DFT results

AFQMC run on ZnTe (F-43m) finished: volume per atom = 28.2 Å3/atom; vs measured: volume = 28.08 Å³/atom (diffraction)
optPBE-vdW run on CsBeCl3 (C2/m) finished: volume per atom = 28.7 Å3/atom
HSE06 run on Ga3AlAsSb3 (P3m1), -1% uniaxial strain along [11-20] finished: volume per atom = 27.4 Å3/atom
r2SCAN+rVV10+SOC run on NbAuLi (Cmme) finished: volume per atom = 16.6 Å3/atom